Calculated properties

Nb<sub>3</sub>Ta<sub>3</sub>Ba<sub>5</sub>CsO<sub>18</sub> in Pmm2 by r²SCAN -> average volume per atom 14 Å^3/atom
CdInTeI in R3m by r2SCAN+rVV10, harmonic -> min. optical phonon freq. at Γ (DFT-r2SCAN, neg. if imag.) 26 1/cm, highest q = 0 phonon frequency from the analytic part of the r2SCAN dynamical matrix 134 1/cm, minimum r2SCAN phonon frequency at cell-doubling zone-boundary points (negative if imaginary) -13 1/cm, largest-magnitude imaginary frequency in the r2SCAN phonon spectrum (shown as negative, 0 if none) -13 1/cm, highest phonon frequency calculated with r2SCAN 153 1/cm
xenotime-type ScPO<sub>4</sub>, temperature: 300 by Boltzmann equation in r2SCAN+rVV10 -> isotropically averaged lattice contribution to the thermal conductivity at 300 K (vdW-corrected r2SCAN) 18.4 W m⁻¹ K⁻¹, κ<sub>lat</sub> along the lowest-conductivity axis (T = 300 K, BTE, r²SCAN) 15.61 W m⁻¹ K⁻¹, ratio of maximum to minimum directional lattice thermal conductivity at 300 K from the Boltzmann transport equation with the r2SCAN functional 1.53, average frequency-normalised phonon linewidth at 300 K (Boltzmann transport, r2SCAN) 1.10 %, fractional contribution of intermode tunnelling to κ<sub>ph</sub> at T = 300 K from the phonon Boltzmann equation in r2SCAN 3.50 %
Bi2OI4 in P-1 by HSE06 -> computed E<sub>g</sub> 1.7 eV
Mo<sub>3</sub>Al<sub>4</sub>Mn<sub>2</sub>Mg<sub>2</sub>O<sub>16</sub> in P6<sub>3</sub>mc by HSE06 -> computed E<sub>g</sub> 2.0 eV
Hf<sub>5</sub>Si<sub>3</sub>B (11-20) in P6<sub>3</sub>/mcm by PBEsol -> surface energy γ 2.3 J m⁻²
Sb2Te2S in R-3m by HSE06 -> computed smallest valence-to-conduction band separation at the same k-point 0.46 eV
NaLaSn<sub>2</sub>P<sub>4</sub>S<sub>12</sub> in P1, gap: HSE06, wavelength: 1550, thickness: 500 by r2SCAN with independent particles and HSE06's gap, at 1550 nm -> refractive index n at 1550 nm (below the direct band gap) 2.56, Δn at 1550 nm (for hν < direct E<sub>g</sub>) 0.086
α-AlLiO<sub>2</sub> in R-3m, temperature: 300, grain: 20 by r²SCAN -> r2SCAN-BTE phonon thermal conductivity at 300 K, maximised over all directions 30.40 W m⁻¹ K⁻¹, mean κ<sub>lat</sub> at 300 K with no phonon–isotope scattering (r2SCAN phonon BTE) 24.86 W m⁻¹ K⁻¹, four-phonon scattering fraction for heat-carrying modes at 300 K from the Boltzmann transport equation with r2SCAN 15.3 %, mean free path above which phonons carry half of the heat at 300 K (Boltzmann transport, r²SCAN) 15.9 nm, r2SCAN-BTE κ<sub>l</sub> ∥ a at 300 K 30.40 W m⁻¹ K⁻¹, BTE-calculated b-direction phonon thermal conductivity κ<sub>ph</sub> at 300 K in r2SCAN 30.40 W m⁻¹ K⁻¹ [expt.: AlLiO2 (P41212): thermal conductivity 13.5 W/(m K) (300 K, experimental value quoted from Ortiz et al.)]
Ca2(O2)F2 in P21/m, (20-1) surface by r2SCAN+rVV10 -> surface energy γ 0.9 J m⁻²
hexachlorobenzene (C<sub>6</sub>Cl<sub>6</sub>), (10-2) facet by r2SCAN+rVV10 -> surface energy γ 0.1 J m⁻²
RbCuO in Pnma, temperature: 300 by Boltzmann equation in PET-MAD, on a structure that the potential relaxed and DFT didn't -> relative coherence contribution to the lattice thermal conductivity at 300 K (BTE, machine-learned potential) 10.49 %, four-phonon scattering fraction for heat-carrying phonons at 300 K (BTE, MLIP) 16.6 %, phonon mean free path at which the normalized cumulative κ<sub>L</sub> reaches 0.5 (BTE with an MLFF, T = 300 K) 3.7 nm, phonon thermal conductivity along a at 300 K from the BTE with MLIP force constants 0.83 W m⁻¹ K⁻¹, MLIP-BTE κ<sub>l</sub> ∥ b at 300 K 2.77 W m⁻¹ K⁻¹, c-axis κ<sub>lat</sub> at 300 K from Boltzmann transport with a machine-learned force field 0.80 W m⁻¹ K⁻¹